First-principles data

Crystal & Symmetry & System & lab value & Method & Result \\
\hline
BCTi$_{2}$(101) slab & Cmcm, no. 63 & - & - & r²SCAN & work function 4.2 eV \\
Sc$_{3}$SeTe$_{3}$ & I4$_{1}$32, no. 214 & - & - & r2SCAN+rVV10 & calculated band gap 0.0 eV \\
P$_{7}$Ru$_{12}$Sc$_{2}$ & P-6, no. 174 & - & - & anisotropic Eliashberg theory in PBEsol & superconducting temperature by anisotropic Eliashberg theory 0.7 K \\
scheelite-type MoO$_{4}$Sr & - & - & volume = 14.64 Å³/atom (298 K, diffraction) & r2SCANh & volume 15 Å³/atom \\
Ga$_{2}$O$_{4}$Pb & Ama2, no. 40 & - & - & r2SCAN, Reuss's bound at 300 K & Reuss bulk modulus at 300 K by r2SCAN 63.8 GPa \\
Al$_{2}$PbS$_{4}$ & Cccm, no. 66 & - & - & a photodiode's simulation (drift-diffusion, with HSE06's gap and AMSET on r2SCAN's bands) & photodiode bandwidth 0.98 GHz; bandwidth-efficiency product 0.98 GHz; saturation current density 215.6 A/cm²; quantum efficiency at 213 nm 100 % \\
Mg$_{3}$NiO$_{4}$ & Pm-3m, no. 221 & - & - & Boltzmann equation in r2SCAN & mean width of the phonons, as a share of their frequency, in r2SCAN at 300 K 0.8 % \\
IrNa$_{4}$O$_{4}$ & I4/m, no. 87 & temperature: 300 & - & HSE06 & share of the heat-carrying phonons' scattering that is by four-phonon collisions at 300 K by the Boltzmann equation in HSE06 17.8 %; free path beyond which half of the heat is carried at 300 K by the Boltzmann equation in HSE06 16.1 nm \\